| crystal | symmetry | system | theory | remark | result | experiment |
|---|---|---|---|---|---|---|
| monoclinic Cu₄Ti₃S₆ | P2₁/m, #11 | - | r2SCAN | - | density 4.67 g/cm³; E_compound − E_competing phases 197 meV atom⁻¹; cohesive energy (E_coh) 4.54 eV per atom; Fermi-level density of states 0.21 per eV per atom | - |
| Ba3SrCa4Si4 | Pm | - | r2SCAN | - | calculated VBM–CBM gap 0.47 eV | - |
| tetragonal Nb₂Fe | I4/mmm, #139 | - | PBEsol | - | formation energy from the elements 0.02 eV per atom | - |
| rhombohedral VMn₂Bi₃ | R-3c, #167 | - | r2SCAN+rVV10 | - | density 9.20 g/cm³; E_compound − E_competing phases 93 meV atom⁻¹; cohesive energy (E_coh) 3.23 eV per atom; Fermi-level density of states 0.43 per eV per atom | - |
| monoclinic SbAsSe₄ | P2₁, #4 | - | r2SCAN+rVV10 | - | formation energy from the elements -0.17 eV per atom | - |
| Ba3Mn4Zn3As4Te4 | I-4m2 | - | r2SCAN+rVV10 | - | volume per atom 26.2 Å³ per atom | - |
| Sr2AgGe | Amm2 | - | r2SCAN+rVV10 | - | formation energy from the elements -0.44 eV per atom | - |
| rhombohedral Cs₂K₄CdP₂Te | R-3m, #166 | - | HSE06 | - | calculated smallest valence-to-conduction band separation at the same k-point 1.67 eV; calculated Eg (with SOC) 1.61 eV | - |
| cubic Cs₈TeSe₃ | Pm-3m, #221 | - | r2SCAN | - | bulk modulus K 13 GPa | - |
| tetragonal Cu₂Mn₃Te₄ | I-42m, #121 | - | r2SCANh | - | net spin moment 0.00 Bohr magnetons per atom | - |
| monoclinic diphosphorus triselenide | P2₁/c, #14 | without spin polarization | r2SCAN+rVV10 | - | calculated smallest valence-to-conduction band separation at the same k-point 2.05 eV | - |
| orthorhombic tricobalt boride | Cmcm, #63 | (011)-oriented surface | r2SCAN | - | specific surface energy 2.62 J/m^2 | - |
| SrPd2Bi | Pmmn | - | r2SCAN+rVV10 | - | formation energy from the elements -0.64 eV per atom | - |
| D019 Fe₃Ge | P6₃/mmc, #194 | - | r2SCAN | - | maximum atomic magnetic moment μ_max 2.66 μB; volume magnetization μ0M 1.81 T; abs(P(EF)) 25 %; energy advantage of parallel spin alignment over the best alternative arrangement 66 meV per magnetic atom | ordered moment = 2 μB (hexagonal kagome, Mn3Sn type, for Fe), saturation moment per atom = 1.43 μB (Ni3Sn type) |
| GdO2 | C2/m | - | HSE06 | - | volume per atom 13.5 Å³ per atom | - |
| monoclinic Cu₃InO₆ | C2/m, #12 | - | r2SCAN | the magnetic order is undecided | net spin moment 0.13 Bohr magnetons per atom | - |
| orthorhombic NbWCo₂ | Cmmm, #65 | - | r2SCAN | - | formation energy from the elements 0.04 eV per atom | - |
| monoclinic LiBa₂LaBe₂(CO₃)₆ | C2, #5 | - | HSE06 | - | K_HSE06 52 GPa; shear modulus (HSE06) 22 GPa; E (HSE06) 58 GPa; relative contribution of the least compressible direction to the bulk compressibility -5.4 %; minimum shear modulus 7.4 GPa | - |
| orthorhombic Cr₂SnSe₅ | Pca2₁, #29 | - | r2SCAN+rVV10 | - | formation energy from the elements -0.67 eV per atom | - |
| cubic Cs₂Mg₂Be₃F₁₂ | P2₁3, #198 | - | r2SCAN | - | density 3.70 g/cm³; E_compound − E_competing phases -20 meV atom⁻¹; cohesive energy (E_coh) 4.98 eV per atom | - |
| monoclinic Na₃BI₆ | C2/m, #12 | - | HSE06 | - | calculated smallest valence-to-conduction band separation at the same k-point 3.17 eV | - |
| tetragonal Pb₂RuO₄ | P4₂/mbc, #135 | - | r2SCAN | - | net spin moment 0.00 Bohr magnetons per atom | - |
| triclinic ZrNb₂O₅ | P-1, #2 | - | r2SCAN | - | volume per atom 13.6 Å³ per atom | - |
| trigonal Pd₂HfTaSe₆ | P-3m1, #164 | - | r2SCAN+rVV10 | - | volume per atom 21.7 Å³ per atom | - |